Computed values

CoCu in #25, (001)-plane biaxial strain: -0.75%
functional: DFT (PBE)
density of states N(E) averaged over approximately E_F ± 0.2 eV: 1.055 states/eV per atom
spin polarization near E_F: -69.00 %
largest atomic spin magnetic moment: 1.552 μ_B

ordered Sn0.5Ge0.25Si0.25 in #156
functional: DFT (PBEsol)
V/N: 27.6 Å^3/atom

WMo5N6 in #12
functional: PET-MAD-S 1.6 (machine-learned potential)
G_H: 164.0 GPa
E_VRH: 415.8 GPa
ν (Hill average): 0.267
aggregate compressional wave velocity V_P: 7.061 km s⁻¹
v_t (polycrystal): 3.979 km s⁻¹
Debye temperature from elastic constants: 612.0 K

Tl2Te5 in #87
functional: MACE-MPA-0 (machine-learned potential)
V/N: 35.1 Å^3/atom

NaLiMo2O4 in C2/m, +0.8% biaxial strain in the (100) plane
functional: DFT (PBE)
density of states N(E) averaged over approximately E_F ± 0.2 eV: 0.116 states/eV per atom

CaMg2Bi2 in #164
functional: PBE+D3(BJ)
stiffness matrix element C33: 66.00 GPa
stiffness matrix element C44: 27.51 GPa
ν (Hill average): 0.241
aggregate compressional wave velocity V_P: 3.553 km s⁻¹
v_t (polycrystal): 2.075 km s⁻¹
Debye temperature from elastic constants: 222.6 K

BiFeO3 in #221
functional: TPSS
density of states N(E) averaged over approximately E_F ± 0.2 eV: 0.536 states/eV per atom
spin polarization near E_F: -63.33 %
largest atomic spin magnetic moment: 2.433 μ_B
measured: BiFeO3 (R3c): ordered moment = 3.9 μB (for Fe, give or take 0.2, including the spin that spreads onto neighbouring oxygen, at 5 K, by inelastic neutron scattering, on a single crystal)

CdHg6Se2Te5 in #160
functional: DFT (PBE)
unit-cell parameter a: 4.631 Å
c-axis lattice parameter: 79.24 Å
density ρ: 7.148 g/cm^3
nearest-neighbor distance averaged over all atoms: 2.806 Å

Pb2ZrTiO6 in #123
functional: DFT (PBEsol)
remark: without LO-TO splitting
maximum zone-center phonon frequency (no LO-TO splitting): 794 cm⁻¹

RuIrCu6Al8 in Cmmm, +1% uniaxial strain along [100]
functional: revPBE
density of states N(E) averaged over approximately E_F ± 0.4 eV: 0.307 states/eV per atom
strain energy per atom: 0.457 meV per atom
uniaxial stress (tension positive): 0.886 GPa

PdAuSn8 in #21, (001)-plane biaxial strain: -1.5%
functional: rSCAN
density of states N(E) averaged over approximately E_F ± 0.2 eV: 0.355 states/eV per atom

hcp Al in P63/mmc, started as hcp
functional: r2SCAN meta-GGA
v_t (polycrystal): 3.274 km s⁻¹
Debye temperature from elastic constants: 435.3 K
measured: Al (fcc, Fm-3m): Debye temperature = 428 K; Al (phase not stated): transverse speed of sound = 3.04 km/s (298 K, orientation average)